Calculated properties

| compound | symmetry | method | result | expt. |
|---|---|---|---|---|
| cubic WSi2 | Fm-3m | DFT-r2SCAN | average volume per atom 16.7 Å³/atom | WSi2 (I4/mmm): volume = 13.48 Å³/atom (diffraction) |
| rhombohedral Hf2Sn3O10 | R-3m | WC | calculated minimum vertical band gap 1.656 eV | - |